Calculated properties

Ca2CdAs2 (space group Cmc21) | GW (G0W0@r²SCAN) | calculated band-gap energy: 1.9 eV; vs experiment: band gap = 1.0 eV (UV/vis absorption)
ZrNb7 (space group Im-3m) | r²SCAN | net spin moment: 0.0 μB/atom
CaCdSb2 (space group P21/m) | r²SCAN+rVV10 | ΔHf: -0.6 eV/atom
Li2Ba3Au4 (space group I4/mmm) | r²SCAN, from the optical spectrum | intraband plasma frequency: 3.59 eV
In2S3 (space group Fddd) | r²SCAN+rVV10 | ρ_calc: 4.78 g cm⁻³ | E_hull (compound itself excluded from the hull): 26 meV per atom | cohesive energy of the solid: 3.65 eV/atom; vs experiment: In2S3 (I41/amd): density = 4.63 g/cm³, cohesive energy = 3.45 eV per atom (heats of formation)
CaIn7Sn (space group Cm) | r²SCAN, from the optical spectrum | intraband plasma frequency: 5.46 eV
1T-TiS2 (space group P-3m1) | optB86b-vdW | ΔHf: -1.4 eV/atom; vs experiment: formation enthalpy = -407.1 kJ/mol (A (low-temperature solid), 298 K)
KSnTaS5 (space group P1) | r²SCAN+rVV10 | ρ_calc: 4.00 g cm⁻³ | cohesive energy of the solid: 4.48 eV/atom
Tl4PbTe3 (space group I4/mcm) | r²SCAN+rVV10 | ρ_calc: 9.04 g cm⁻³ | E_hull (compound itself excluded from the hull): -27 meV per atom | cohesive energy of the solid: 2.90 eV/atom; vs experiment: density = 9.07 g/cm³ (tetragonal, experimental density)
Rb2WO2F4 (space group Cm) | r²SCAN | net spin moment: 0.0 μB/atom
Na2LiAlF6 (space group Pna21) | r²SCAN+rVV10 | min. optical phonon freq. (Γ point): 57 cm-1 | highest Γ-point phonon frequency including LO–TO splitting: 717 cm-1
Li3Au (space group Fm-3m) | linear response in PBEsol | electron-phonon coupling constant λ: 0.68
Cs2Zn3GaSb4 (space group C222) | r²SCAN+rVV10 | ΔHf: -0.4 eV/atom
Ag3TeI (space group Pmm2) | r²SCAN+rVV10 | electron band mass: 0.12 mₑ
Yb2Ge (space group Fm-3m) | r²SCAN | ρ_calc: 8.08 g cm⁻³ | E_hull (compound itself excluded from the hull): 45 meV per atom | cohesive energy of the solid: 3.32 eV/atom | Fermi-level density of states: 1.68 per eV per atom
InSeCl (space group Cm) | HSE06 with spin-orbit coupling | fraction of the CBM spin texture along a single axis (HSE06): 56 % | HSE06 spin splitting at the conduction band minimum: 0.000 meV | energy gap Eg from the HSE06 hybrid functional with spin–orbit interaction: 2.68 eV | proportion of spin along one axis at the top of the valence band (HSE06 functional): 100 % | VB-edge spin splitting Δv from HSE06: 84 meV | HSE06 conduction-band-edge Rashba constant: 0.13 eV Å
Zr3Ti3PtBi2 (space group P-62m) | phonons alone in PBEsol, at 300 K | electron mean free path at 300 K: 1.9 nm
LiFeP (space group P4/nmm) | r²SCAN | ρ_calc: 3.70 g cm⁻³ | E_hull (compound itself excluded from the hull): -35 meV per atom | cohesive energy of the solid: 3.81 eV/atom | Fermi-level density of states: 0.11 per eV per atom
Li2MnSn (space group Fm-3m) | r²SCAN | net spin moment: 0.0 μB/atom
cubic BAs | r²SCAN | calculated hydrostatic band-gap deformation potential (∂Eg/∂ ln V): 1.00 eV | dE_g/dP: -7.1 meV per GPa | calculated hydrostatic deformation potential of the lowest direct gap (dE_g^dir/dlnV): -1.13 eV
BaBr2Cl4 (space group I422) | r²SCAN | calculated band-gap energy: 2.2 eV
Rb2Pd3Te4 (space group Fddd), temperature: 300 | r²SCAN | maximum directional lattice thermal conductivity at 300 K from the Boltzmann transport equation with r2SCAN: 0.68 W/m-K | 300 K lattice thermal conductivity (LTC) in the lowest-κ direction from r2SCAN Boltzmann transport calculations: 0.21 W/m-K | ratio of κL in the most conductive direction to that in the least conductive at 300 K (Boltzmann transport, r²SCAN): 3.31 | κL (avg., isotopically pure, 300 K, r2SCAN-BTE): 0.51 W/m-K | mode-averaged phonon linewidth normalized by frequency at 300 K with the r2SCAN meta-GGA: 3.1 % | r2SCAN coherence fraction κC/(κP + κC) at 300 K: 16 %
Zn3In2Te6 (space group R3) | HSE06+D3 | calculated direct gap Eg^dir: 1.57 eV | ρ_calc: 5.93 g cm⁻³ | E_hull (compound itself excluded from the hull): 20 meV per atom
ScSiH (space group Cmcm) | r²SCAN | minimum over directions of the r2SCAN phonon-limited resistivity ρ at 300 K: 13.49 μΩ cm | ratio of the largest to the smallest principal resistivity calculated with r2SCAN: 2.06 | electrical resistivity due to phonon scattering at 77 K, calculated with Ziman's formula and the r2SCAN functional: 1.89 μΩ cm | phonon-limited (1/ρ)(dρ/dT) at T = 300 K from r2SCAN: 0.454 % per K | Drude momentum relaxation time at T = 300 K calculated with r²SCAN: 20.2 fs | r2SCAN plasma frequency: 3.54 eV
KVTeO6 (space group Pnma) | HSE06 | calculated direct gap Eg^dir: 3.64 eV | calculated band-gap energy (incl. SOC): 3.48 eV
Na3BP2 (space group P21/c) | r²SCAN+rVV10 | volume: 22 Å3/atom; vs experiment: volume = 23.12 Å³/atom (diffraction)
Ni3Pd3Sn2P (space group P-62m) | the learned potential PET-OMATPES, at its own relaxed structure and not DFT's | volume after relaxation with a machine learning potential: 14.57 Å3/atom | MLFF-predicted E_form after MLFF relaxation: -0.400 eV/atom | machine-learned force field energy above the hull of competing phases at MLFF-optimised geometries: 75 meV per atom
RbLiHg2Sb2 (space group P-3m1) | r²SCAN | volume: 30 Å3/atom
Sn6SiO8 (space group F-43m) | r²SCAN | calculated direct gap Eg^dir: 2.08 eV
PaMnB2 (space group Pnma) | r²SCAN | ΔHf: -0.4 eV/atom
TcAl (space group P4/mmm) | r²SCAN | volume: 14 Å3/atom
Na2BaSiO4 (space group I-42m) | PBEsol | calculated direct gap Eg^dir: 4.20 eV